According to PET-OMat-S (machine-learned potential), wurtzite indium phosphide (applied [11-20]–[1-100] shear of +4.5%) has an energy relative to the unstrained structure of 5.081 meV atom⁻¹ and a τ_shear of 1.386 GPa.

According to WC, Na2CO3 (sodium carbonate) (P6_3/mmc) (+3% (0001) biaxial strain) has a conduction-band effective mass of 0.61 m₀.

According to revPBE+D3, Cu2Te (copper(I) telluride) (Fm-3m) (remark: doubtful) has an electronic density of states near the Fermi level (within about 0.2 eV) of 0.057 states/eV per atom.

At the PET-OMat-S (machine-learned potential) level, ZnMn3Te4 (P-43m) shows a formation energy of -0.2 eV per atom.

At the PBEsol level, MnCoNi6 (R-3m) (at 4 GPa) shows a volume of 11 Å³/atom.

According to r²SCAN+rVV10, CaFeSi2O6 (C2/c) has a magnetic moment of 0.4 μB/atom.

At the HSE06 level, rock-salt lithium chloride (Fm-3m) shows a calculated VBM–CBM gap of 8.0 eV. When LiCl (Fm-3m) is measured, the optical gap is 8.6 eV (lowest absorption peak).

At the PBEsol level, ordered Si0.5Sn0.5 (Cm) (-2% (010) biaxial strain) shows a volume of 26 Å³/atom.

According to HSE06@PBE, a free-standing 2D crystal of GaS (gallium(II) sulfide) (ΔL/L0 = +1.6% along the in-plane direction orthogonal to a shortest lattice vector, other dimensions clamped) has an E_vac − E_VBM of 6.7 eV.

At the PBEsol+D3 level, rock-salt ZnO (Fm-3m) (+1% uniaxial strain along [110]) shows an energy relative to the unstrained structure of 0.924 meV atom⁻¹ and a stress along the uniaxial loading direction (positive for tension) of 1.991 GPa.

At the rVV10 level, Li4Fe4As3Bi (P4mm) (FM) (remark: doubtful: it includes the strain energy of another functional's geometry) shows a formation energy of -0.2 eV per atom.

According to PBEsol, InBa2NbO6 (P4/mmm) has a density of 6.742 g/cm^3, an average nearest-neighbor distance ⟨dNN⟩ of 2.174 Å, a unit-cell edge length a of 4.122 Å, a lattice parameter c of 8.384 Å and an average nearest-neighbor distance at the 12-coordinate Ba site of 2.939 Å.

According to PET-OMat-S (machine-learned potential), AlGa2N2As (P3m1) has a volume of 15 Å³/atom.

At the PBE0@PBE level, ordered In0.5Al0.5N (I-42d) shows a calculated minimum direct band gap of 2.972 eV. When In0.5Al0.5N (alloy, wurtzite, P63mc) is measured, the optical gap is 2.56 eV (film, sputtered on sapphire, degenerate n-type 10^20-10^21 cm-3, Burstein-Moss shifted).

At the PBEsol level, a free-standing 2D crystal of InBiSe3 (strained +3% along both in-plane axes) shows an average nearest-neighbor distance ⟨dNN⟩ of 2.808 Å, a thickness between the outermost atoms of 6.426 Å, a minimum first-shell distance around Se of 2.694 Å and a maximum first-shell bond length around selenium of 3.061 Å.

According to PET-OMat-S+D3(BJ) (machine-learned potential), ordered W0.5Mo0.5S2 (P-6m2) has a volume of 18 Å³/atom.